Compound  Symmetry  Case  lab value  Method  Theoretical minimum vertical band gap [eV]
argutite (GeO₂)  -  (101) surface plane, film 7.3 angstroms in thickness  bulk GeO2 (rutile, P42/mnm): band gap 4.68 eV (10 K, optical absorption)  HSE06@PBE  3.776
ordered Mg₀.₅Zn₀.₅Se  P3m1  (112̄0) surface plane, film 8.3 angstroms in thickness  -  PBE0@PBE  4.086